Si in I-43m; EDIP (force field); volume per atom 22.8 Å³/atom [experimental value: Si (Fd-3m): volume = 20.02 Å³/atom (diffraction)]
cubic CsPbBr3 in Pm-3m; LDA; volume per atom 38.7 Å³/atom [experimental value: volume = 40.45 Å³/atom (diffraction)]
SiGe in P6_3/mmc, pressure: 2 GPa; r2SCAN; volume per atom 17.4 Å³/atom
LiGa2 in P6/mmm; PBE+D3(BJ); volume per atom 16.3 Å³/atom
Na2Zn2O3 in P4_32_12, (100)-plane biaxial strain: -1%; r2SCAN; volume per atom 12.6 Å³/atom [experimental value: unstrained Na2Zn2O3 (P21/c): volume = 12.91 Å³/atom (diffraction)]
Hg2SSe in Cm; PET-OMAD-S (machine-learned potential); volume per atom 27.0 Å³/atom
In2GaAlS6 in R3; PBE; volume per atom 20.4 Å³/atom
Cd3SeTe2 in P3m1, [0001] axis strained uniaxially by -1.2%; LDA; volume per atom 31.0 Å³/atom